Simulation summary

1. TaNb5N10 in Cm: DFT-r2SCAN conduction-band effective mass 0.45 m_e
2. monoclinic potassium sodium zinc oxide KNaZn3O4 in Cm, monoclinic: DFT-r2SCAN average distance from the Na site to its 4 nearest neighbors 2.245 Å
3. cubic Na3AsSe4 in I-43m, cubic: DFT-r2SCAN formation energy from the elements -0.9 eV per atom
4. monoclinic N2S3O2 in C2/c, monoclinic, at 2 GPa: r2SCAN+D3(BJ)-ATM calculated minimum direct band gap 1.513 eV
5. TiVWCo in Imm2: r2SCAN+rVV10 near-Fermi-level density of states (DOS, window half-width ≈ 0.4 eV) 0.655 states/eV per atom
6. monoclinic bismuth niobium oxide BiNbO4 in C2/c, monoclinic, -1% biaxial strain in the (001) plane: DFT-r2SCAN (remark: without LO-TO splitting) highest optical phonon frequency at Γ 753 cm^-1 [experiment: unstrained BiNbO4 (Pnna): highest zone-centre phonon = 894 cm⁻¹ (powder, Raman scattering at room temperature)]
7. monoclinic Hg3AsClI2 in Pm, monoclinic: DFT-PBEsol (remark: doubtful: the gap is so narrow that the bands may be inverted) orientationally averaged effective hole mass (harmonic average) 0.068 m_e
8. trigonal As2Se3 in P-3m1, trigonal, +0.8% biaxial strain in the (0001) plane: rVV10 E(ε) − E(0) 1.048 meV atom⁻¹, direction-averaged in-plane stress σip (positive for tension) 0.843 GPa
9. SnGe in P-6m2, -2% uniaxial strain along [0001]: DFT-r2SCAN length of lattice vector a 4.329 Å, unit-cell parameter c 6.995 Å, mass per unit volume 5.599 g/cm^3, average nearest-neighbour interatomic distance 2.551 Å, shortest Sn nearest-neighbour distance 2.644 Å, largest Sn–ligand distance in the first coordination shell 2.810 Å
10. TiTaIr2 in Pm: SevenNet-l3i5 (machine-learned potential) (remark: doubtful) compression modulus 213 GPa
11. Al4PAs3 in R3m: DFT-PBEsol elastic stiffness c13 40.11 GPa, elastic stiffness c33 147.0 GPa, elastic stiffness c44 36.00 GPa, Poisson's ratio (Hill) 0.271, Vickers hardness predicted by an empirical model 6.175 GPa, polycrystalline longitudinal elastic wave velocity vl 6.199 km/s
12. tetragonal barium calcium sulfide Ba3CaS4 in P4/mmm, tetragonal: DFT-r2SCAN lowest optical-branch frequency at the BZ center (negative for an imaginary mode) 35.33 cm^-1, ⟨ε∞⟩ 4.436, direction-averaged n(0) 2.106, Δn (ne − no) 0.002
13. PtPd2Au in P4/mmm: DFT-PBEsol compression modulus 217 GPa
14. trigonal intermetallic MgIr2Sn2 in P-3m1, trigonal: DFT-HSE06 elastic stiffness c33 310.8 GPa, elastic stiffness c44 55.64 GPa, Poisson's ratio (Hill) 0.318, polycrystalline longitudinal elastic wave velocity vl 4.406 km/s, transverse sound velocity vt of the polycrystalline aggregate 2.275 km/s, θD from elastic constants 286.1 K
15. tetragonal tungsten germanide WGe2 in I4/mmm, tetragonal, -1% biaxial strain in the (001) plane: DFT-PBEsol lowest optical-branch frequency at the BZ center (negative for an imaginary mode) 180.2 cm^-1
16. tetragonal BeCN2 in I-4m2, tetragonal, +1% uniaxial strain along [001]: DFT-PBEsol (remark: doubtful) average κL at 300 K 62.58 W m⁻¹ K⁻¹, phonon thermal conductivity along the c-axis at 300 K 54.92 W m⁻¹ K⁻¹, κl,avg (300 K, no isotope scattering) 62.74 W m⁻¹ K⁻¹
17. tetragonal yttrium lutetium vanadium selenide YLuV2Se8 in I-4, tetragonal: DFT-PBEsol mean atomic volume 24 Å³ per atom
18. rhombohedral GaInSSe in R3m, rhombohedral: LDA (VWN) orientationally averaged effective hole mass (harmonic average) 0.320 m_e
19. cubic intermetallic MnRhPtZn in F-43m, cubic: PET-OMat-S (machine-learned potential) Voigt–Reuss–Hill shear modulus 72.67 GPa, VRH Young's modulus 191.4 GPa, elastic stiffness c11 230.8 GPa, elastic stiffness c12 145.5 GPa, elastic stiffness c44 103.8 GPa, Poisson's ratio (Hill) 0.317
20. rhombohedral GaCa2IO6 in R3, rhombohedral: DFT-PBEsol compression modulus 58 GPa
21. CdZn3S3Te in P3m1: WC calculated E_gap 0.0 eV
22. tetragonal intermetallic Rh3CuAl4 in P4/mmm, tetragonal: DFT-r2SCAN mean atomic volume 13 Å³ per atom
23. cubic nickel copper telluride NiCuTe in F-43m, cubic, -2% biaxial strain in the (001) plane: DFT-PBEsol mean atomic volume 16 Å³ per atom
24. Ba2Sb in Fm-3m: DFT-r2SCAN (remark: doubtful: two programs disagree under PBEsol) intrinsic resistivity at 300 K 51 micro-ohm cm
25. cubic intermetallic YSc3Ag4 in Im-3m, cubic: DFT-PBEsol near-Fermi-level density of states (DOS, window half-width ≈ 0.4 eV) 0.969 states/eV per atom, Voigt–Reuss–Hill shear modulus 32.22 GPa, VRH Young's modulus 85.99 GPa, frequency of the highest optical mode at Γ in the computed cell 195.6 cm^-1, formation energy referenced to the Pm-3m phases of YAg and ScAg 17.92 meV atom⁻¹, Poisson's ratio (Hill) 0.334
26. triclinic Ca8BaAs2P4 in P1, triclinic: DFT-r2SCAN formation energy from the elements -1.3 eV per atom
27. tetragonal InBSb2 in P-4m2, tetragonal, +0.8% uniaxial strain along [001]: DFT-PBEsol average strain perpendicular to the loading direction -0.274 %
28. trigonal Sn2GeSe3 in P3m1, trigonal, +1.6% biaxial strain in the (11-20) plane, other dimensions held: MACE-MPA-0 (machine-learned potential) (remark: without LO-TO splitting) highest optical phonon frequency at Γ 168 cm^-1
29. rhombohedral Ga2In5P5As2 in R3m, rhombohedral, +1.5% biaxial strain in the (0001) plane, other dimensions held: r2SCAN+D3(BJ)-ATM E(ε) − E(0) 5.687 meV atom⁻¹, direction-averaged in-plane stress σip (positive for tension) 2.383 GPa
30. rhombohedral gold tin antimonide Au2SnSb in R-3m, rhombohedral: DFT-r2SCAN (remark: without LO-TO splitting) highest optical phonon frequency at Γ 115 cm^-1
31. orthorhombic yttrium silver platinum phosphide Y2Ag5PtP2 in Fmm2, orthorhombic: PET-MAD-S 1.6 (machine-learned potential) mean atomic volume 19 Å³ per atom
32. tetragonal intermetallic Mg2ScNi3 in P4/mmm, tetragonal: SG4 mean atomic volume 14 Å³ per atom